Simulation summary

We ran r2SCAN, harmonic on La2GeMoO8 (I-4) (element: Mo) and found that its lowest Γ-point optical phonon frequency (r2SCAN, negative if imaginary) is 76 cm⁻¹, its maximum Γ-point phonon frequency ω_max (r²SCAN, no non-analytic term correction) is 901 cm⁻¹, its lowest phonon frequency at cell-doubling wave vectors from r2SCAN (negative values denote imaginary modes) is -37 cm⁻¹, its wavenumber of the largest imaginary mode at the r²SCAN level (written as negative, 0 if absent) is -37 cm⁻¹ and its phonon cutoff frequency from r2SCAN is 901 cm⁻¹. When BiPaO4 (I41/amd) is calculated with r2SCAN, harmonic, the lowest Γ-point optical phonon frequency (r2SCAN, negative if imaginary) is 74 cm⁻¹, the maximum Γ-point phonon frequency ω_max (r²SCAN, no non-analytic term correction) is 633 cm⁻¹, the lowest phonon frequency at cell-doubling wave vectors from r2SCAN (negative values denote imaginary modes) is 57 cm⁻¹, the wavenumber of the largest imaginary mode at the r²SCAN level (written as negative, 0 if absent) is 0 cm⁻¹, the phonon cutoff frequency from r2SCAN is 633 cm⁻¹ and the first moment of the normalized r2SCAN phonon density of states is 278 cm⁻¹. When Zn2(NH2)F3 (Cm) is calculated with r2SCAN+rVV10, harmonic, the lowest Γ-point optical phonon frequency (r2SCAN, negative if imaginary) is 112 cm⁻¹, the maximum Γ-point phonon frequency ω_max (r²SCAN, no non-analytic term correction) is 3530 cm⁻¹, the lowest phonon frequency at cell-doubling wave vectors from r2SCAN (negative values denote imaginary modes) is 23 cm⁻¹, the wavenumber of the largest imaginary mode at the r²SCAN level (written as negative, 0 if absent) is 0 cm⁻¹, the phonon cutoff frequency from r2SCAN is 3543 cm⁻¹ and the first moment of the normalized r2SCAN phonon density of states is 644 cm⁻¹. When SrMgPd (P4/nmm) is calculated with r2SCAN, harmonic, the lowest Γ-point optical phonon frequency (r2SCAN, negative if imaginary) is 82 cm⁻¹, the maximum Γ-point phonon frequency ω_max (r²SCAN, no non-analytic term correction) is 269 cm⁻¹, the lowest phonon frequency at cell-doubling wave vectors from r2SCAN (negative values denote imaginary modes) is 41 cm⁻¹, the wavenumber of the largest imaginary mode at the r²SCAN level (written as negative, 0 if absent) is 0 cm⁻¹, the phonon cutoff frequency from r2SCAN is 277 cm⁻¹ and the first moment of the normalized r2SCAN phonon density of states is 132 cm⁻¹. When ferroelectric LiTaO3 (R3c) is calculated with r2SCAN, harmonic, the lowest Γ-point optical phonon frequency (r2SCAN, negative if imaginary) is 145 cm⁻¹, the maximum Γ-point phonon frequency ω_max (r²SCAN, no non-analytic term correction) is 917 cm⁻¹, the lowest phonon frequency at cell-doubling wave vectors from r2SCAN (negative values denote imaginary modes) is 76 cm⁻¹, the wavenumber of the largest imaginary mode at the r²SCAN level (written as negative, 0 if absent) is 0 cm⁻¹, the phonon cutoff frequency from r2SCAN is 917 cm⁻¹ and the first moment of the normalized r2SCAN phonon density of states is 374 cm⁻¹. We ran r2SCAN, harmonic on hexacelsian (BaAl2Si2O8) (P-3) (at: L) and found that its lowest Γ-point optical phonon frequency (r2SCAN, negative if imaginary) is 85 cm⁻¹, its maximum Γ-point phonon frequency ω_max (r²SCAN, no non-analytic term correction) is 1177 cm⁻¹, its lowest phonon frequency at cell-doubling wave vectors from r2SCAN (negative values denote imaginary modes) is -21 cm⁻¹, its wavenumber of the largest imaginary mode at the r²SCAN level (written as negative, 0 if absent) is -21 cm⁻¹, its phonon cutoff frequency from r2SCAN is 1264 cm⁻¹ and its DFT-r2SCAN frequency ω_min of the softest mode at the high-symmetry point L (imaginary values written as negative) is -21 cm⁻¹. We ran r2SCAN, harmonic on YSiH (Cmcm) (element: H) and found that its lowest Γ-point optical phonon frequency (r2SCAN, negative if imaginary) is 140 cm⁻¹, its maximum Γ-point phonon frequency ω_max (r²SCAN, no non-analytic term correction) is 911 cm⁻¹, its lowest phonon frequency at cell-doubling wave vectors from r2SCAN (negative values denote imaginary modes) is 99 cm⁻¹, its wavenumber of the largest imaginary mode at the r²SCAN level (written as negative, 0 if absent) is 0 cm⁻¹, its phonon cutoff frequency from r2SCAN is 978 cm⁻¹ and its first moment of the normalized r2SCAN phonon density of states is 450 cm⁻¹. When Pd2CuZn (Fm-3m) (element: Cu) is calculated with r2SCAN, harmonic, the lowest Γ-point optical phonon frequency (r2SCAN, negative if imaginary) is 158 cm⁻¹, the maximum Γ-point phonon frequency ω_max (r²SCAN, no non-analytic term correction) is 210 cm⁻¹, the lowest phonon frequency at cell-doubling wave vectors from r2SCAN (negative values denote imaginary modes) is 64 cm⁻¹, the wavenumber of the largest imaginary mode at the r²SCAN level (written as negative, 0 if absent) is 0 cm⁻¹, the phonon cutoff frequency from r2SCAN is 233 cm⁻¹ and the first moment of the normalized r2SCAN phonon density of states is 154 cm⁻¹. We ran r2SCAN, harmonic on Tl3(OH)2Cl (C2/m) and found that its lowest Γ-point optical phonon frequency (r2SCAN, negative if imaginary) is -28 cm⁻¹, its maximum Γ-point phonon frequency ω_max (r²SCAN, no non-analytic term correction) is 3666 cm⁻¹, its lowest phonon frequency at cell-doubling wave vectors from r2SCAN (negative values denote imaginary modes) is -64 cm⁻¹, its wavenumber of the largest imaginary mode at the r²SCAN level (written as negative, 0 if absent) is -64 cm⁻¹ and its phonon cutoff frequency from r2SCAN is 3667 cm⁻¹. We ran r2SCAN, harmonic on double perovskite Ba2MgUO6 and found that its lowest Γ-point optical phonon frequency (r2SCAN, negative if imaginary) is -6 cm⁻¹, its maximum Γ-point phonon frequency ω_max (r²SCAN, no non-analytic term correction) is 751 cm⁻¹, its lowest phonon frequency at cell-doubling wave vectors from r2SCAN (negative values denote imaginary modes) is 67 cm⁻¹, its phonon cutoff frequency from r2SCAN is 751 cm⁻¹ and its ω_tilt of the octahedra in r2SCAN (< 0 if imaginary) is -6 cm⁻¹. When Ba2MgUO6 (Fm-3m) is measured, the highest zone-centre phonon is 753 cm⁻¹ (powder, Raman). We ran r2SCAN, harmonic on Li3Sn (Fm-3m) and found that its lowest Γ-point optical phonon frequency (r2SCAN, negative if imaginary) is 208 cm⁻¹, its maximum Γ-point phonon frequency ω_max (r²SCAN, no non-analytic term correction) is 360 cm⁻¹, its lowest phonon frequency at cell-doubling wave vectors from r2SCAN (negative values denote imaginary modes) is 67 cm⁻¹, its wavenumber of the largest imaginary mode at the r²SCAN level (written as negative, 0 if absent) is 0 cm⁻¹, its phonon cutoff frequency from r2SCAN is 381 cm⁻¹ and its first moment of the normalized r2SCAN phonon density of states is 239 cm⁻¹. When ordered Hf0.5Ti0.5O2 (Cmm2) is calculated with r2SCAN, harmonic, the lowest Γ-point optical phonon frequency (r2SCAN, negative if imaginary) is 131 cm⁻¹, the maximum Γ-point phonon frequency ω_max (r²SCAN, no non-analytic term correction) is 821 cm⁻¹, the lowest phonon frequency at cell-doubling wave vectors from r2SCAN (negative values denote imaginary modes) is -11 cm⁻¹, the wavenumber of the largest imaginary mode at the r²SCAN level (written as negative, 0 if absent) is -11 cm⁻¹ and the phonon cutoff frequency from r2SCAN is 836 cm⁻¹. We ran r2SCAN, harmonic on Ta4N5 (I4/m) and found that its lowest Γ-point optical phonon frequency (r2SCAN, negative if imaginary) is 107 cm⁻¹, its maximum Γ-point phonon frequency ω_max (r²SCAN, no non-analytic term correction) is 693 cm⁻¹, its lowest phonon frequency at cell-doubling wave vectors from r2SCAN (negative values denote imaginary modes) is 79 cm⁻¹, its wavenumber of the largest imaginary mode at the r²SCAN level (written as negative, 0 if absent) is 0 cm⁻¹, its phonon cutoff frequency from r2SCAN is 718 cm⁻¹ and its first moment of the normalized r2SCAN phonon density of states is 371 cm⁻¹. We ran r2SCAN+D4, harmonic on ordered LiI0.4Br0.6 (I4/mmm) and found that its lowest Γ-point optical phonon frequency (r2SCAN, negative if imaginary) is 40 cm⁻¹, its maximum Γ-point phonon frequency ω_max (r²SCAN, no non-analytic term correction) is 319 cm⁻¹, its lowest phonon frequency at cell-doubling wave vectors from r2SCAN (negative values denote imaginary modes) is 23 cm⁻¹, its wavenumber of the largest imaginary mode at the r²SCAN level (written as negative, 0 if absent) is 0 cm⁻¹, its phonon cutoff frequency from r2SCAN is 365 cm⁻¹ and its first moment of the normalized r2SCAN phonon density of states is 137 cm⁻¹. We ran r2SCAN+rVV10, harmonic on Ta3Te4 (P63/m) (element: Te) and found that its lowest Γ-point optical phonon frequency (r2SCAN, negative if imaginary) is 48 cm⁻¹, its maximum Γ-point phonon frequency ω_max (r²SCAN, no non-analytic term correction) is 207 cm⁻¹, its lowest phonon frequency at cell-doubling wave vectors from r2SCAN (negative values denote imaginary modes) is 24 cm⁻¹, its wavenumber of the largest imaginary mode at the r²SCAN level (written as negative, 0 if absent) is 0 cm⁻¹, its phonon cutoff frequency from r2SCAN is 207 cm⁻¹ and its first moment of the normalized r2SCAN phonon density of states is 127 cm⁻¹. When Zr5Ti9S28 (P2/m) is calculated with r2SCAN+rVV10, harmonic, the lowest Γ-point optical phonon frequency (r2SCAN, negative if imaginary) is 27 cm⁻¹, the maximum Γ-point phonon frequency ω_max (r²SCAN, no non-analytic term correction) is 371 cm⁻¹, the lowest phonon frequency at cell-doubling wave vectors from r2SCAN (negative values denote imaginary modes) is 12 cm⁻¹, the wavenumber of the largest imaginary mode at the r²SCAN level (written as negative, 0 if absent) is 0 cm⁻¹, the phonon cutoff frequency from r2SCAN is 388 cm⁻¹ and the first moment of the normalized r2SCAN phonon density of states is 227 cm⁻¹.